Computed values

With LDA, we obtain for Hf2 Se3 Te3 Ti1 in P3m1 (remark: doubtful: it includes the strain energy of another functional's geometry) a formation energy per atom of -1.04 eV atom⁻¹.

With PBEsol, we obtain for CaFeIrGe2 in I-4m2 a formation energy per atom of -0.51 eV atom⁻¹.

Calculations on intermetallic Mg2PtPd3 in Cmmm with PET-OMat-S (machine-learned potential) yield a bulk modulus of 121 GPa.

Calculations on intermetallic WCo7 in Fm-3m (-1% biaxial strain in the (001) plane) with LDA yield a strain energy per atom of 2.063 meV atom⁻¹ and a ⟨σ∥⟩ (tension positive) of -3.331 GPa.

With PET-MAD-S 1.6 (machine-learned potential), we obtain for HfTaZr in P3m1 a formation energy per atom of 0.12 eV atom⁻¹.

With PET-MAD-S 1.6 (machine-learned potential), we obtain for Ge1 Sb2 Te4 in I-4m2 a formation energy per atom of 0.01 eV atom⁻¹. In experiments on Ge1 Sb2 Te4 (layered tetradymite-like, R-3m), the formation enthalpy is -79.14 kJ/mol (298 K, silver-saturated, extrapolated from 455-505 K, EMF of galvanic cells).

Calculations on Nb2O5 (niobium pentoxide) in Pmma (+1% biaxial strain in the (001) plane) with PBEsol yield a conduction-band effective mass of 0.53 m_e. Experimentally, Nb2O5 (α) has an electron mass of 4 m_e (oxygen-deficient, n-type, Seebeck effect).

With SevenNet-l3i5 (machine-learned potential), we obtain for intermetallic Rh8Cu in I4/mmm a bulk modulus of 243 GPa.

With r2SCAN, we obtain for Sr2ZnWO6 (strontium zinc tungstate) in I4/m a unit-cell parameter a of 5.587 Å, a c of 8.053 Å, a density of 6.877 g/cm3 and an average nearest-neighbor distance of 2.075 Å.

With r²SCANh, we obtain for Ge2 S2 Sn1 Te1 in P-3m1 a theoretical band gap Eg of 0.34 eV.

With PET-OMat-S (machine-learned potential), we obtain for Cr2NiAu in P4/mmm a cell volume per atom of 12.8 Å^3/atom.

Calculations on ZrRh4Ga3 in R-3m (+1% biaxial strain in the (0001) plane) with WC yield a mean density of states in a window of roughly ±0.2 eV centred on EF of 0.597 states/eV per atom.

Calculations on the indium gallium chloride InGaCl6 in C2 with r²SCAN+D3(BJ) (remark: doubtful) yield a conduction-band effective mass of 0.57 m_e.

With r2SCAN, we obtain for intermetallic Zn4Cu3 in I4/mmm (+1.5% uniaxial strain along [110]) a theoretical band gap Eg of 0.00 eV.

With PBEsol+DMFT, we obtain for SrCuMnGe2 in I-4m2 (+3% uniaxial strain along [001], other dimensions held) a maximum PM-phase persistent d-shell moment of 3.190 μ_B and a largest instantaneous d-shell moment m_inst of 3.410 μ_B.

With r2SCAN, we obtain for the cesium lead telluride Cs2PbTe2 in Ibam (+2.4% biaxial strain in the (001) plane, other dimensions held) (remark: doubtful) a hole eff. mass (directional harmonic avg.) of 7.895 m_e.

Calculations on beta-Mn2V2O7 in C2/m (-2.4% biaxial strain in the (001) plane, other dimensions held) with GAM (remark: without LO-TO splitting) yield a highest optical phonon frequency at Γ of 845 cm^-1.

With LMBJ, we obtain for B-vanadium pentoxide a theoretical band gap Eg of 2.09 eV. As measured, V2O5 (orthorhombic alpha-V2O5, Pmmn) has an optical gap of 2.47 eV (powder, UV-Vis absorption).

With PBEsol, we obtain for Pm2O3 (promethium oxide) in P-3m1 a cell volume per atom of 14.7 Å^3/atom.

Calculations on Ag2 Al1 In1 S2 Se1 Te1 in P1 with r2SCAN yield a hole eff. mass (directional harmonic avg.) of 0.409 m_e.

Calculations on C3 Cl3 N3 in C2/c (at 4 GPa) with DD-r²SCANH yield a theoretical band gap Eg of 6.37 eV.

Calculations on Cd1 Cl1 Cs2 I3 in Immm with r2SCAN yield a theoretical lowest direct bandgap of 2.539 eV.

Calculations on intermetallic W2Ni in I4/mcm with r²SCAN+rVV10 yield a theoretical band gap Eg of 0.00 eV.

Calculations on a two-dimensional (2D) nanosheet of S2 Se2 Sn1 Zr1 (on the lattice of SnGeS2Se2) with PBEsol yield a mean density of states in a window of roughly ±0.2 eV centred on EF of 0.151 states/eV per atom.

Calculations on the tin silicide Sn3Si2 in R-3m with PET-MAD-S 1.6 (machine-learned potential) yield a cell volume per atom of 28.8 Å^3/atom.

Calculations on the rubidium potassium copper arsenide Rb2KCu3As2 in R-3m with HSE06 yield a formation energy per atom of -0.38 eV atom⁻¹.

Calculations on intermetallic RhCu3Al3 in R3m with PET-OMat-S (machine-learned potential) yield a lowest zone-center optical phonon frequency (negative if imaginary) of 53.92 cm^-1.

With PET-MAD-S 1.6+D3(BJ) (machine-learned potential), we obtain for Cd6S2SeTe3 in P3m1 (-2.4% biaxial strain in the (10-10) plane, other dimensions held) a strain energy per atom of 11.98 meV atom⁻¹ and a ⟨σ∥⟩ (tension positive) of -2.795 GPa.

Calculations on GeO (germanium monoxide) in Pnma with r²SCAN+rVV10 yield a cell volume per atom of 15.3 Å^3/atom.

Calculations on the copper cobalt hafnium selenide Cu2CoHfSe4 in I-42m with PET-OMat-S (machine-learned potential) (remark: without LO-TO splitting) yield a highest optical phonon frequency at Γ of 224 cm^-1.

With PBEsol+SOC, we obtain for intermetallic YPt5 in Cm a mean density of states in a window of roughly ±0.4 eV centred on EF of 0.853 states/eV per atom.

Calculations on 36H-SiC in P3m1 (-2.25% biaxial strain in the (0001) plane) with r²SCAN+D3(BJ) yield a strain energy per atom of 21.59 meV atom⁻¹ and a ⟨σ∥⟩ (tension positive) of -15.71 GPa.